C11b NbSi2 in I4/mmm
functional: PET-OMat-S (machine-learned potential)
volume: 14.9 Å³/atom
expt.: NbSi2 (P6222): volume = 14.60 Å³/atom (diffraction)

IO₂SbTh₂ in P4mm, #99
functional: GGA-PBEsol
elastic constant C44: 66.74 GPa
Poisson's ratio (Hill average): 0.214
longitudinal speed of sound in a polycrystal: 3.951 km/s
transverse speed of sound in a polycrystal: 2.384 km/s
elastic Debye temperature: 282.6 K

CoIrSi₂ in P2₁, #4, +1.2% uniaxial strain along [001]
functional: GGA-PBE
longest distance from Si to its first shell of neighbours: 2.977 Å
mean transverse strain: -0.441 %

Bi2Te3 in R-3m, -1.5% biaxial strain in the (0001) plane
functional: DFT-LDA
volume: 32.7 Å³/atom
expt.: unstrained Bi2Te3 (R-3m): volume = 33.95 Å³/atom (diffraction)

Mo₃Te₈W in P-6m2, #187, +3% uniaxial strain along [1-100]
functional: HSE06@PBE
calculated smallest direct gap: 1.274 eV

trigonal Se in P3121
functional: GGA-PBE
remark: doubtful
volume: 28.9 Å³/atom
expt.: volume = 27.26 Å³/atom (diffraction)

ZrS₂ (zirconium(IV) sulfide) in I4₁/amd, #141
functional: GGA-PBE
volume: 24.3 Å³/atom

Ga4SbAs3 in P-43m, -3% uniaxial strain along [110]
functional: GFN1-xTB (tight binding)
energy relative to the unstrained cell: 5.543 meV/atom
uniaxial stress, positive in tension: -2.420 GPa

CHf₄N₃ in Cmmm, #65, +3% uniaxial strain along [100]
functional: GGA-PBEsol
lattice constant a: 6.585 Å
lattice constant b: 9.004 Å
lattice constant c: 3.166 Å
density: 13.59 g/cm³
mean distance to the nearest neighbour: 2.248 Å
shortest distance from Hf to its first shell of neighbours: 2.239 Å

Hg2SSe in R-3m
functional: r²SCAN
lattice constant a: 3.986 Å
lattice constant c: 19.58 Å
density: 9.470 g/cm³
mean distance to the nearest neighbour: 2.804 Å

RuCoCu2 in Fm-3m
functional: GGA-PBE
formation energy: 0.39 eV/atom

BiCl₄K, two-dimensional structure
functional: PW91
ionization energy: 7.54 eV